PBE0@PBE run on PdPtSe4O10 (P-1), +2.4% uniaxial strain along [001] finished: calculated lowest direct band-gap energy E_dir = 3.118 eV
DFT-HSE06 run on SnPb4Se5 (I4/mmm), ε_biax = +3% in the (001) plane finished: calculated energy band gap = 0.50 eV
DFT-PBEsol run on W3S5Te, sheet, +0.75% biaxial strain in its plane finished: avg. NN distance r_NN = 2.434 Å, distance between the outermost atomic planes = 3.536 Å, d_min(W–first shell) = 2.392 Å, longest W–neighbour distance in the first coordination sphere = 2.709 Å
r²SCAN+D4 run on Sb2Te3 (antimony telluride) (R-3m), ε_biax = +1% in the (0001) plane finished: calculated energy band gap = 0.26 eV [experimental value: unstrained Sb2Te3 (rhombohedral, R-3m): band gap = 0.3 eV]
DFT-r2SCAN run on LiAgF2 (R-3m), -3% uniaxial strain along [1-100] finished: lowest zone-center optical phonon frequency (negative if imaginary) = 78.48 cm^-1, one-third of the trace of the high-frequency dielectric tensor = 3.727, direction-averaged n(0) = 1.931
DFT-PBEsol run on PdMnSbBi (P3m1), -1.5% biaxial strain in the (0001) plane finished: a = 4.117 Å, c-axis lattice parameter = 5.638 Å, density = 9.874 g/cm³, avg. NN distance r_NN = 2.737 Å, d_min(Pd–first shell) = 2.719 Å, longest Pd–neighbour distance in the first coordination sphere = 2.920 Å
PET-OMAD-S (machine-learned potential) run on SrGa2 (strontium digallide) (P6/mmm), -0.8% uniaxial deformation along [1-100] finished: mean atomic volume = 24.9 Å3/atom
DFT-PBE run on Ti3Zr2N5 (C2/m) finished: mean atomic volume = 10.7 Å3/atom
DFT-PBE run on NbSiCSn (Cm) finished: calculated energy band gap = 0.00 eV
DFT-PBE run on Li8GeO6 (R-3), ε_biax = +1.6% in the (0001) plane (remark: doubtful) finished: harmonic mean of the directional hole effective masses = 1.368 m_e
DFT-r2SCAN run on BaMnO3 (barium manganite) (R3m), ε_biax = +1.5% in the (0001) plane (remark: doubtful) finished: harmonic mean of the directional hole effective masses = 2.950 m_e
DFT-PBE run on kesterite CNTSe finished: electronic density of states near the Fermi level (within about 0.2 eV) = 0.729 states/eV per atom
DFT (LDA) run on TaTi2HfSi8 (Pm), at a pressure of 8 GPa finished: calculated energy band gap = 0.00 eV
DFT-PBEsol run on Pt2FeMn (Pmmm) finished: enthalpy of formation = -0.32 eV/atom
DFT-r2SCAN run on Zr3N (R-3c), ε_biax = -0.75% in the (0001) plane finished: DOS at the Fermi level = 0.769 states/eV per atom, strain energy = 1.735 meV atom⁻¹, average of the two in-plane principal stresses (tension taken as positive) = -1.978 GPa
DFT-PBE run on Ti2ZrWSi4 (Pm) finished: enthalpy of formation = -0.58 eV/atom
DFT-r2SCAN run on B3 silver bromide, ε_biax = +1% in the (001) plane finished: harmonic mean of the directional hole effective masses = 0.662 m_e, strain energy = 0.120 meV atom⁻¹, average of the two in-plane principal stresses (tension taken as positive) = 0.060 GPa [experimental value: unstrained AgBr (Fm-3m): hole mass = 0.79 m_e (single crystal, polaron mass; one of two values from band anisotropy, cyclotron resonance)]
PET-OMat-S (machine-learned potential) run on H2PbCo2As2O10 (C2/m) finished: lowest zone-center optical phonon frequency (negative if imaginary) = 40.77 cm^-1
DFT (LDA) run on VNb2Ti2N5 (I4mm) finished: electronic density of states near the Fermi level (within about 0.2 eV) = 0.514 states/eV per atom
DFT-PBEsol run on Ti3P-type Nb3Si finished: enthalpy of formation = -0.47 eV/atom
PBE+D3(BJ) run on SbTe (Fm-3m), initially R-3m finished: mean atomic volume = 30.3 Å3/atom
DFT-PBEsol run on RbBr (rubidium bromide) (P63/mmc) (remark: without LO-TO splitting) finished: highest Γ-point phonon frequency = 94 cm^-1 [experimental value: RbBr (Fm-3m): highest zone-centre phonon = 88 cm⁻¹ (film, far-infrared transmission)]
rev-vdW-DF2 run on WMoTe4 (P-6m2), -1.5% biaxial strain in the (0001) plane (remark: without LO-TO splitting) finished: highest Γ-point phonon frequency = 285 cm^-1
PET-OMAD-S (machine-learned potential) run on TaNbC (P3m1) finished: mean atomic volume = 13.7 Å3/atom
PBE+D3(BJ) run on Ba2LiNaSb2 (P-62m) finished: enthalpy of formation = -0.98 eV/atom
DFT-PBEsol run on Ta2Nb2VN5 (Imm2), at 4 GPa finished: electronic density of states near the Fermi level (within about 0.2 eV) = 0.429 states/eV per atom
PBE+D3(BJ) run on Ga3Al2P3As2 (Imm2) finished: calculated lowest direct band-gap energy E_dir = 1.458 eV
DFT-r2SCAN run on Ti3SrBa2O9 (Cmmm), ε_biax = +1% in the (001) plane finished: strain energy = 2.472 meV atom⁻¹, average of the two in-plane principal stresses (tension taken as positive) = 3.422 GPa
EAM (force field) run on Ni4PdCo5 (P3m1), ε_biax = -1.5% in the (0001) plane finished: mean atomic volume = 11.3 Å3/atom
PBE+D3(BJ) run on In4PbTe7 (P-3m1) finished: enthalpy of formation = -0.26 eV/atom
CHGNet 0.3.0 (machine-learned potential) run on HfSiO4 (hafnium silicate) (F-43m), ε_biax = +2% in the (111) plane finished: mean atomic volume = 23.5 Å3/atom [experimental value: unstrained HfSiO4 (I41/amd): volume = 10.73 Å³/atom (diffraction)]
DFT-PBE run on Zn3SO2 (Cmc21), +1.5% biaxial strain in the (001) plane finished: mean atomic volume = 14.8 Å3/atom